First-principles data

AlCu (space group R-3m) by DFT-LDA => volume 13.0 Å³/atom; vs experiment: AlCu (C2/m): volume 14.03 Å³/atom (diffraction)
wurtzite ZnO (space group P63mc), biaxial ε_∥ = -1.5%, (0001) plane by RPBE => volume 12.5 Å³/atom; vs experiment: unstrained ZnO (P63mc): volume 11.90 Å³/atom (298 K, diffraction)
hcp Zr by DFT (PBEsol) => volume 22.5 Å³/atom; vs experiment: volume 23.28 Å³/atom (diffraction)
ZrNb2CN2 (space group I4/mmm) by r2SCAN meta-GGA => volume 11.4 Å³/atom
MgZn3O4 (space group Pm-3m) by rigid-ion Morse (force field) => volume 9.2 Å³/atom
NaAgBr2 (space group P4/mmm) by DFT (PBEsol) => volume 24.0 Å³/atom
rock salt SrS (space group Fm-3m), biaxial ε_∥ = +1.5%, (111) plane by r2SCAN meta-GGA => volume 28.2 Å³/atom; vs experiment: unstrained SrS (Fm-3m): volume 27.27 Å³/atom (diffraction)
MoAl5 (space group P6322) by EAM (force field) => volume 17.0 Å³/atom; vs experiment: volume 15.43 Å³/atom (diffraction)
rock salt ZrC by DFT (PBEsol) => volume 12.7 Å³/atom; vs experiment: volume 12.98 Å³/atom (298 K, diffraction)
ZB GaAs, P = 4 GPa by DFT (PBE) => volume 22.7 Å³/atom; vs experiment: GaAs (F-43m) at ambient pressure: volume 22.59 Å³/atom (diffraction)
AlBN2 (space group R3m), +1.6% biaxial strain in the (0001) plane by DFT (PBEsol) => volume 8.4 Å³/atom
CaCSe3 (space group R-3c) by DFT (PBEsol) => volume 25.7 Å³/atom
TaTiC (space group P3m1) by PET-OMat-S (machine-learned potential) => volume 13.6 Å³/atom
LiPdIn2 (space group Fm-3m) by optB88-vdW => volume 18.6 Å³/atom
NiAl (space group R-3m) by EAM (force field) (remark: doubtful: it relaxed to a cell whose proportions differ from the given one's by over 8%) => volume 13.7 Å³/atom; vs experiment: NiAl (Pm-3m): volume 11.96 Å³/atom (diffraction)
Ga2S3 (space group R-3c) by DFT-LDA => volume 17.7 Å³/atom; vs experiment: Ga2S3 (Cc): volume 21.34 Å³/atom (294 K, diffraction)
kotulskite (PdTe) (space group P63/mmc), biaxial ε_∥ = +1.5%, (0001) plane by r2SCAN meta-GGA => volume 22.1 Å³/atom; vs experiment: unstrained PdTe (P63/mmc): volume 21.17 Å³/atom (diffraction)
Hf2CN (space group P4/mmm) by DFT (PBEsol) => volume 11.8 Å³/atom
KZnSb (space group P63/mmc) by DFT (PBEsol) => volume 30.5 Å³/atom; vs experiment: volume 31.24 Å³/atom (diffraction)
TiAu2Al (space group Fm-3m) by DFT (PBEsol) => volume 16.2 Å³/atom
CsCl-type RuGa by DFT-LDA => volume 13.2 Å³/atom; vs experiment: volume 13.64 Å³/atom (diffraction)
In2AlN3 (space group P-3m1), uniaxially strained by -1.2% along [0001] by PET-MAD-S 1.6 (machine-learned potential) => volume 11.0 Å³/atom
fluorite CdF2, uniaxially strained by -3% along [001] by DFT (PBEsol) => volume 12.8 Å³/atom; vs experiment: unstrained CdF2 (Fm-3m): volume 13.03 Å³/atom (diffraction)
YGaN2 (space group P3m1), biaxial ε_∥ = -2%, (0001) plane by DFT (PBE) => volume 14.8 Å³/atom
B11 TiAg (space group P4/nmm) by DFT (PBE) => volume 17.5 Å³/atom; vs experiment: TiAg (P4/mmm): volume 17.17 Å³/atom (diffraction)
delafossite CuAlO2 (space group R-3m), P = 6 GPa by rigid-ion Morse (force field) => volume 9.5 Å³/atom; vs experiment: CuAlO2 (R-3m) at ambient pressure: volume 10.04 Å³/atom (diffraction)
C15 LaPt2 (space group Fd-3m) by DFT (PBEsol) => volume 19.4 Å³/atom; vs experiment: volume 19.58 Å³/atom (diffraction)
AuIn2 (space group Fm-3m), at 1 GPa by optB88-vdW => volume 24.7 Å³/atom; vs experiment: AuIn2 (Fm-3m) at ambient pressure: volume 22.91 Å³/atom (diffraction)
NbZrRuC (space group P-6m2) by r2SCAN meta-GGA => volume 14.6 Å³/atom
delafossite AgInO2, P = 5 GPa by WC => volume 14.3 Å³/atom; vs experiment: AgInO2 (R-3m) at ambient pressure: volume 14.63 Å³/atom (diffraction)
galena (PbS) (space group Fm-3m) by rev-vdW-DF2 => volume 27.7 Å³/atom; vs experiment: volume 26.15 Å³/atom (diffraction)
B2 MgSc (space group Pm-3m) by r2SCAN meta-GGA => volume 23.3 Å³/atom